Crystal & Symmetry & System & experiment & Method & Remark & Result \\
\hline
FePtNi2 & Cmmm & - & - & EAM (force field) & - & isotropic shear modulus μ (Hill approximation) 56.95 GPa; Hill Young's modulus E_H 155.7 GPa \\
AgAl & P-6m2 & (11-20) facet, 6.0 Å thick film & - & PBE+D3(BJ) & doubtful: it includes the strain energy of another functional's geometry & surface energy σ 1.26 J/m² \\
ordered AlP0.5As0.5 & R3m & - & - & DFT-r2SCAN & - & mean atomic volume 21.6 Å3/atom \\
HfSnO4 & I4_1/amd & - & - & PW91+U & - & computed widest DOS gap near the Fermi level E_F 2.422 eV; computed E_LUMO − E_HOMO 2.422 eV \\
Hf4CN3 & R-3m & neutral point defect Vac_Hf (next to 3 C and 3 N), 32-atom supercell & - & DFT-r2SCAN & - & average outward displacement of the defect's nearest neighbors 0.097 angstrom; maximum atomic displacement in the host lattice 0.124 angstrom \\
LaNi2P2 & I4/mmm & (100) surface, 6.0 Å film & - & DFT (LDA) & - & N(E) within ~0.2 eV of E_F 0.827 states/eV per atom \\
pyrite PdSe2 & - & - & - & DFT-PBEsol & - & cell length a 6.153 angstrom \\
ordered In0.25Ga0.75Se & P2_1/m & two-dimensional crystal, thickness of 3 layers & - & HSE06@PBE & doubtful & IP 5.71 eV \\
monoclinic InGaO3 & - & (100) facet, 12.7 Å thick film & - & DFT-PBE & - & IP 6.76 eV \\
Ba2SrSi6N2O12 & P3 & - & - & DFT-PBEsol & - & mean atomic volume 13.3 Å3/atom \\
tetragonal SrTiO3 & - & (100) facet, 8.3 Å thick film & bulk SrTiO3 (perovskite, I4/mcm): band gap 3.22 eV (single crystal, 8 K, photoluminescence) & DFT-HSE06 & - & computed band-gap energy 3.90 eV \\
4H hexagonal Ag & - & (0001) facet, 4.7 Å thick film & - & DFT-r2SCAN & doubtful & N(E) within ~0.2 eV of E_F 0.280 states/eV per atom \\
ordered InSe0.5S0.5 & P-6m2 & point defect Sb_Se, doped with 25% antimony & - & PBE+D3(BJ) & doubtful & M_tot per cell 0.306 μB; maximum atom-resolved spin moment 0.103 μB \\
B2 ZrRu & Pm-3m & (110) surface, 4.6 Å film & - & DFT-PBEsol & - & surface energy σ 2.14 J/m² \\
HfSTe & P3m1 & point defect Cl_S, substitution level 1/9 & - & PBE+D3(BJ) & - & N(E) within ~0.4 eV of E_F 0.265 states/eV per atom \\
K2Sb2Al2O7 & P-3m1 & point defect Pb_Sb, substitution level 1/4 & - & DFT-r2SCAN & - & M_tot per cell 1 μB; maximum atom-resolved spin moment 0.166 μB \\